At the r2SCAN level, Hf4Si2CP [No. 164] shows a V/N of 16.9 Å3/atom. Experiment gives C14H14N4O4 (P-1) at ambient pressure a volume of 9.93 Å³/atom (298 K, diffraction). At the rVV10 level, C14H14N4O4 [No. 2] (at 1 GPa) shows a V/N of 8.7 Å3/atom.